{"compound": "γ-Mg2SiO4", "system": "-3.6% biaxial strain in (001), no Poisson relaxation", "method": "r2SCAN meta-GGA", "remark": "without LO-TO splitting", "highest optical phonon frequency at Γ [cm⁻¹]": 903, "expt.": "unstrained Mg2SiO4 (spinel, Fd-3m): highest zone-centre phonon 837 cm⁻¹ (powder, micro-Raman)"}
{"compound": "ScTiNi4Al2", "space_group": "P4/mmm", "method": "r2SCAN meta-GGA", "remark": "without LO-TO splitting", "highest optical phonon frequency at Γ [cm⁻¹]": 358}
{"compound": "MgPb3Sn2S6", "space_group": "P3m1", "method": "DFT (PBEsol)", "remark": "without LO-TO splitting", "highest optical phonon frequency at Γ [cm⁻¹]": 274}
{"compound": "Ti6InBi", "space_group": "P-6m2", "method": "HISS", "remark": "without LO-TO splitting", "highest optical phonon frequency at Γ [cm⁻¹]": 286}